SrO2 [No. 63], under biaxial strain of +2% in the (001) plane, other dimensions fixed
functional: GGA-PBEsol
static k value: 7.4

Sn3PO4F3 [No. 146]
functional: SevenNet-0 (machine-learned potential)
atomic volume: 18.9 A^3/atom
measured: volume = 17.34 Å³/atom (diffraction)

LaHS2 [P21/m]
functional: DFT-LDA
remark: doubtful: it includes the strain energy of another functional's geometry
E_form: -1.53 eV per atom

CsCl-type NiMn, uniaxial [110] strain of -1.6%
functional: r2SCAN-L
DOS near E_F (about ±0.2 eV): 0.572 states/eV per atom
mean Fermi speed: 3.825 10⁵ m/s
spin polarization near E_F: -49.20 %
max. atomic spin moment m_s: 3.697 Bohr magnetons
strain energy E_s: -2.260 meV/atom
stress along the uniaxial loading direction (positive for tension): 0.640 GPa

ordered CuAl0.5Ga1.5O4 [No. 166]
functional: r²SCAN
DOS near E_F (about ±0.4 eV): 0.260 states/eV per atom
spin polarization near E_F: -90.10 %
max. atomic spin moment m_s: 0.694 Bohr magnetons

CdAu2Sn [No. 225]
functional: GGA-PBEsol
atomic volume: 19.8 A^3/atom

CsCl-type CoSi, (001) biaxial strain, ε = -2.25%
functional: r2SCAN+SOC
magnetic moment per atom: 0.38 Bohr magnetons per atom

α-Sn [Fd-3m], +2% biaxial strain in the (111) plane, other dimensions held
functional: PET-MAD-S 1.6 (machine-learned potential)
strain energy E_s: 7.945 meV/atom
half-trace of the in-plane stress tensor (compression negative): 1.705 GPa

ordered BeZnS0.5Te1.5 [No. 6]
functional: WC
harmonic mean of the directional hole effective masses: 0.271 m_0

CdGaSbTe [No. 160]
functional: ωB97X
calculated electronic band gap: 4.46 eV

Lu2PtAg [No. 123]
functional: PBEsol+SOC
DOS near E_F (about ±0.2 eV): 0.572 states/eV per atom
mean Fermi speed: 6.213 10⁵ m/s

ordered Li3As0.5P0.5 [No. 187], superlattice with a 1 + 1 repeat
functional: GGA-PBEsol
ρ_calc: 2.040 g/cc
mean nearest-neighbour (NN) spacing: 2.480 angstrom
cell length a: 4.266 angstrom
c: 7.617 angstrom
mean bond length at the P site for 11-fold coordination: 2.633 angstrom
mean bond length at the As site for 11-fold coordination: 2.656 angstrom

TiFe4Pd [F-43m]
functional: EAM (force field)
polycrystalline longitudinal elastic wave velocity v_l: 6.110 km/s
polycrystalline transverse sound velocity: 3.158 km/s
Θ_D (elastic): 446.9 K

Na2AsPS4 [P1]
functional: GGA-PBEsol
static k value: 8.6

Cu3Ag3O2 [No. 1]
functional: GGA-PBEsol
atomic volume: 12.7 A^3/atom

N2Se3O [No. 9]
functional: rVV10
remark: doubtful: two programs disagree under rVV10
atomic volume: 19.7 A^3/atom

Al4N2PSb [No. 6], uniaxial [001] strain of +1.5%
functional: SevenNet-0 (machine-learned potential)
strain energy E_s: 0.975 meV/atom
stress along the uniaxial loading direction (positive for tension): 1.228 GPa

Ga3AlN3P [No. 156]
functional: GGA-PBEsol
frequency of the lowest Γ-point optical mode (negative values denote imaginary frequencies): 81.07 cm⁻¹

BeZnSe2 [No. 115], [001] axis strained by +2%, remaining dimensions unchanged
functional: PBEsol+D3
calculated direct band gap: 2.142 eV

Sr2CuPbTe4 [P2/m]
functional: HSE
E_form: -0.90 eV per atom

delafossite AgAlO2 [No. 166]
functional: WC
atomic volume: 11.1 A^3/atom
measured: AgAlO2 (P63/mmc): volume = 11.09 Å³/atom (diffraction)

NbS2F2 [No. 2], pressurized to 2 GPa
functional: HSE06+D3(BJ)
calculated electronic band gap: 2.61 eV

K2HfTeO6 [No. 225], uniaxial [001] strain of +2.4%
functional: SevenNet-l3i5 (machine-learned potential)
strain energy E_s: 6.706 meV/atom
stress along the uniaxial loading direction (positive for tension): 6.467 GPa

CoMoN2 [No. 194]
functional: AM05
DOS near E_F (about ±0.2 eV): 0.746 states/eV per atom
spin polarization near E_F: -70.48 %
max. atomic spin moment m_s: 2.319 Bohr magnetons

Hg4Zn2SeTe5 [No. 8]
functional: GGA-PBEsol
atomic volume: 31.2 A^3/atom

ordered Rb2Te0.5Se0.5 [No. 123]
functional: r²SCAN
remark: doubtful
harmonic mean of the directional hole effective masses: 2.729 m_0

GaAlNP [No. 156], uniaxial [0001] strain of +3%
functional: GGA-PBEsol
strain energy E_s: 9.986 meV/atom
stress along the uniaxial loading direction (positive for tension): 6.937 GPa

InAl2P3 [P3m1]
functional: PET-OMAD-S (machine-learned potential)
average lattice thermal conductivity at 300 K: 30.33 W/mK
in-plane (⊥ c) lattice thermal conductivity at 300 K: 36.24 W/mK
κ_ph ∥ c at 300 K: 18.52 W/mK
average lattice thermal conductivity of the isotopically pure crystal at 300 K: 30.39 W/mK

ordered Sc0.5In0.5ZrN2 [No. 65]
functional: GGA-PBEsol
bulk modulus B_0: 231 GPa

NbCoSi [No. 189]
functional: GGA-PBEsol
bulk modulus B_0: 232 GPa

Cu2MnTiS2Se2 [No. 42]
functional: PET-OMat-S+D3(BJ) (machine-learned potential)
remark: not the ground state
E_form: -0.63 eV per atom

ZrO2 [No. 137], uniaxial [001] strain of -2%
functional: HSE06+BSE
refractive index at λ = 589 nm from the Bethe–Salpeter equation: 2.343
measured: ZrO2 (tetragonal, P42/nmc): refractive index = 2.05 (film, visible region, approximate)